Experiment gives KNaEuTaO5 (P4/nmm) a volume of 14.78 Å³/atom (294 K, diffraction). KNaEuTaO5 (space group P4/nmm) was studied in DFT-r2SCAN, where its mean atomic volume equals 14.7 A^3/atom.
As measured, BaMn2As2 (I4/mmm) has a Néel temperature of 625 K (ThCr2Si2 type). Within r²SCAN+rVV10 fit to orders, Monte Carlo, BaMn2As2 (space group I4/mmm) (transition: Néel) is found to have an antiferromagnetic ordering temperature T_N by total-energy mapping of 592 K.